Crystal, Space group, Case, Method, Remark, Result, expt.
Rh3PdGa2, P-3m1, -, PET-OMat-S (machine-learned potential), -, lowest optical phonon frequency at Γ (imaginary shown as negative) 96.82 1/cm, -
Mo, Im-3m, "+3% uniaxial strain along [001], other dimensions held", DFT (LDA), -, basal-plane ρλ 6.215 10⁻¹⁶ Ω m²; ρλ figure of merit for c-axis transport 6.301 10⁻¹⁶ Ω m², -
NiCuSn4, P4/mmm, "+1.2% shear, axes [110] and [001]", hybrid DFT (HSE06), -, density of electronic states g(E) within roughly 0.2 eV on either side of the Fermi level 0.341 states/eV per atom; elastic strain energy 0.225 meV/atom; shear stress 0.293 GPa, -
MgCdZn2Te4, P-4m2, -, DFT (r2SCAN), -, formation energy per atom -0.7 eV atom⁻¹, -
CoPdSn2, P-3m1, -, DFT (PBEsol), -, density of electronic states g(E) within roughly 0.2 eV on either side of the Fermi level 0.569 states/eV per atom; average band velocity magnitude at EF 6.072 10⁵ m/s; Hill-averaged shear modulus GH 47.10 GPa; Young's modulus E in the Hill approximation 126.2 GPa; stiffness matrix element C11 167.7 GPa; stiffness matrix element C12 117.8 GPa, -
BeZn4Se2Te3, Cm, 3 GPa, hybrid DFT (HSE06), -, calculated electronic band gap 2.3 eV, -
Ba3Y4O9, R3, -, r2SCAN+D3(BJ), doubtful: it includes the strain energy of another functional's geometry, formation energy per atom -3.5 eV atom⁻¹, -
zircon-type LuPO4, -, "+3% [001] uniaxial strain, lateral dimensions fixed", DFT (r2SCAN), -, average nearest-neighbour interatomic distance 1.668 Å; shortest Lu nearest-neighbour distance 2.268 Å; d_max from Lu to its first coordination shell 2.405 Å, -
RhGeO4, Cmmm, -, DFT (r2SCAN), -, density of electronic states g(E) within roughly 0.2 eV on either side of the Fermi level 0.480 states/eV per atom, -
Pt3O8, R-3, -, DFT (r2SCAN), -, mean atomic volume 11 Å3/atom, -
LaPtI, P-3m1, -, r2SCAN+D3(BJ), -, lowest optical phonon frequency at Γ (imaginary shown as negative) 43.67 1/cm, -
Ge2Si, P3m1, -, hybrid DFT (HSE06), -, "calculated direct gap Eg,dir 1.515 eV", -
Mg2Pd, I4/mmm, constrained to the Ti2Pd lattice, DFT (r2SCAN), -, room-temperature resistivity 4 uOhm cm, -
Zn3IrAu2, P4/mmm, -, hybrid DFT (HSE06), without LO-TO splitting, highest Γ-point phonon frequency 205 1/cm, -
PtGeSe, Pca21, -, DFT (r2SCAN), -, mean atomic volume 19 Å3/atom, volume = 18.24 Å³/atom (diffraction)
MoGeSi, C2/c, constrained to the TiGeSi lattice, DFT (PBEsol), -, calculated electronic band gap 0.0 eV, -